L10-ordered MnGa by DFT (PBEsol) -> density of states N(E) averaged over approximately E$_{F}$ ± 0.2 eV 0.482 states/eV per atom, average Fermi velocity 5.044 10⁵ m/s, electron spin polarization in an energy window around E$_{F}$ -30.01 %, largest single-site spin moment (m$_{max}$) 2.530 μB
AlBN$_{2}$, (11$\bar{2}$0)-oriented film, slab thickness ca. 9 Å, Miller indices {110} in the underlying cubic lattice, P substitution at the outermost N positions by HSE06@PBE -> calculated band gap 2.87 eV
ordered Sn$_{0.25}$Ge$_{0.25}$Si$_{0.5}$O$_{2}$ [C2] by PBE0@PBE -> calculated maximum bandgap in the neighbourhood of the Fermi energy 6.074 eV, calculated gap between the highest occupied and lowest unoccupied levels 6.074 eV
Ga$_{2}$AlAs$_{3}$ [Imm2] by r2SCAN+D3(BJ)-ATM -> calculated lowest direct band-gap energy E$_{dir}$ 1.552 eV
MnCoNi [P3m1] by DFT (PBEsol) (remark: doubtful) -> net magnetization 0.34 Bohr magnetons per atom
wurtzite copper hydride by PET-OMAD-S (machine-learned potential) -> mean atomic volume 7.7 Å³ per atom; vs measured: volume 8.36 Å³/atom (diffraction)
tin antimonide, (100)-oriented film, thickness ≈ 15 Å, Pb substituted for the outermost Sn by DFT (PBEsol) -> average nearest-neighbour interatomic distance 3.022 angstrom, z$_{max}$ − z$_{min}$ of the atomic positions 12.06 angstrom, nearest-neighbour distance from a substitution site to the rest of the slab 3.082 angstrom
CdScInO$_{4}$(11$\bar{2}$0) surface [R3m], 5.2-Å-thick slab by r2SCAN meta-GGA -> EA 3.73 eV
antifluorite lithium sulfide(110) surface, 4.0-Å-thick slab by DFT (PBE) -> calculated lowest direct band-gap energy E$_{dir}$ 3.454 eV
ScCoSi(010) surface [Pnma], 4.0-Å-thick slab by DFT (PBEsol) -> work function Φ 3.43 eV
potarite (PdHg) [P4/mmm], (110) surface, 10.6 Å film by PET-OMAD-S (machine-learned potential) -> surface energy 0.98 J/m^2
molybdenum mononitride(11$\bar{2}$0) surface [P6$_{3}$/mmc], 7.1-Å-thick slab by r2SCAN meta-GGA -> density of states N(E) averaged over approximately E$_{F}$ ± 0.2 eV 0.561 states/eV per atom
IrRu$_{3}$Se$_{8}$ [R$\bar{3}$] by SCAN (remark: doubtful) -> density of states N(E) averaged over approximately E$_{F}$ ± 0.4 eV 0.252 states/eV per atom
ordered W$_{0.5}$Mo$_{0.5}$S$_{2}$ [R3m], neutral S vacancy ($\mathrm{V_{S}}$) (site 3 of 4), cell size N$_{atoms}$ = 24 by HSE06@PBE -> calculated maximum bandgap in the neighbourhood of the Fermi energy 0.941 eV, calculated gap between the highest occupied and lowest unoccupied levels 0.941 eV; vs measured: W0.5Mo0.5S2 (R3m): band gap 2.2 eV (nanostructure, 1 layer, 295 K, scanning tunnelling spectroscopy)
BiSbSe$_{3}$, Ti dopant on a Bi site ($\mathrm{Ti_{Bi}}$) in a sheet, substitution level 1/4 by DFT (PBE) (remark: doubtful: the moment doesn't fit the electron count, so bands are partly filled on this k-mesh) -> total spin moment per cell 0.778 μB, largest single-site spin moment (m$_{max}$) 0.573 μB
Cd$_{5}$ZnSSe$_{5}$ [Pm], neutral Se vacancy ($\mathrm{V_{Se}}$) (site 4 of 5), cell size N$_{atoms}$ = 24 by PBE+D3(BJ) -> calculated maximum bandgap in the neighbourhood of the Fermi energy 0.800 eV, calculated gap between the highest occupied and lowest unoccupied levels 0.800 eV
1T-NiTe2 [P-3m1], neutral Te-on-Ni antisite, 27-atom cell, Ni-rich by SevenNet-0 (machine-learned potential) -> E$_{form}$ 1.90 eV
VNbSe$_{4}$ [P2/m], two-dimensional structure, 2 ML by PBE+D3(BJ) -> work function Φ 4.99 eV
thallium monoselenide(101) surface [I4/mcm], 10.3-Å-thick slab by SCAN (remark: doubtful: the cells may differ in a second way, such as a distortion that only some of them made, so their differences needn't come from the stated change) -> VBM depth below vacuum 5.18 eV
wurtzite cadmium sulfide(10$\bar{1}$0) surface, 10.7-Å-thick slab by revPBE+D3(BJ) -> VBM depth below vacuum 5.78 eV; vs measured: CdS (P63mc): ionisation energy 7.26 eV (photoemission)
HfW(110) surface [Pm$\bar{3}$m], 14.0-Å-thick slab by DFT (PBEsol) -> average nearest-neighbour interatomic distance 2.778 angstrom, z$_{max}$ − z$_{min}$ of the slab's atomic positions 11.73 angstrom, minimum interatomic distance 2.726 angstrom
MgCd$_{2}$Zn$_{3}$O$_{6}$ [Cm], neutral Cd vacancy ($\mathrm{V_{Cd}}$) (site 2 of 2), pure-element reservoirs, 36-atom supercell by r2SCAN+rVV10 -> E$_{form}$ 5.29 eV
ordered In$_{0.75}$Al$_{0.25}$N(11$\bar{2}$0) surface [P3m1], 3.4-Å-thick slab by DFT (PBE) (remark: doubtful: it includes the strain energy of another functional's geometry) -> surface energy 1.09 J/m^2
PtNiCu$_{6}$ [P4/mmm], Ga dopant on a Ni site ($\mathrm{Ga_{Ni}}$), substitution level 1/4 by r2SCAN meta-GGA -> density of states N(E) averaged over approximately E$_{F}$ ± 0.4 eV 0.359 states/eV per atom